Simulation summary

r2SCAN predicts that NaYMgWO6 [Pc] has an incompressibility of 146 GPa.
r²SCAN, against HSE06's band edges gives Fᵢ in tetragonal LuBiO₄ [P4/nbm, tetragonal] a donor level below the CBM of 0.28 eV, a defect acceptor level above the valence band edge of 1.73 eV and a min(ET − EV, EC − ET) for the deepest defect level of 0.81 eV.
r2SCAN gives YBi15O24 [Pm] a DOS effective mass of electrons mde of 0.36 mₑ, a DOS effective mass md* for holes of 4.26 mₑ, a smallest splitting between the lowest and next conduction bands near the conduction band minimum of 0.49 eV, an electron effective mass in the lightest direction of 0.33 mₑ, an effective electron mass mn* in the direction of largest mass of 0.42 mₑ and an energy separation between the CBM and the opposite-spin conduction band edge of 0.00 eV.
r2SCAN predicts that orthorhombic SrUO₃ [Pnma, orthorhombic] has a V/N of 16.1 Å^3/atom.
HSE06 gives rhombohedral Pr₃TmO₆ [R3̄, rhombohedral] (remark: 4f levels left out) a theoretical Eg (direct) of 5.54 eV and a bandgap calculated with spin–orbit coupling (SOC) of 5.46 eV.
r²SCAN+rVV10 gives Tl2Cd5Se8 [I-4m2] a magnetic moment per atom of 0.00 Bohr magnetons per atom.
r2SCAN predicts that the rhombohedral InGaO₂ (0001) surface [R32, rhombohedral] has a r²SCAN adsorption energy E_ads of molecularly adsorbed CH₄ of -0.06 eV.
HSE06 predicts that trigonal Ga₂V₄O₉ [P3̄c1, trigonal] has a theoretical Eg (direct) of 2.32 eV.
r²SCANh gives rock-salt CaO [Fm-3m] (no spin) a ΔHf of -3.22 eV per atom. Experiment gives CaO (Fm-3m) a formation enthalpy of -635 kJ/mol (298 K, Kubaschewski thermochemical tables).
r2SCAN gives BiMg2O4 [C2/m] a ΔHf of -2.05 eV per atom.
r2SCAN predicts that orthorhombic Ba₃Cu₂O₅ [Immm, orthorhombic] has a ΔHf of -2.03 eV per atom.
r2SCAN gives PuTl7 [Fm-3m] (remark: the magnetic order is undecided) a magnetic moment per atom of 0.72 Bohr magnetons per atom.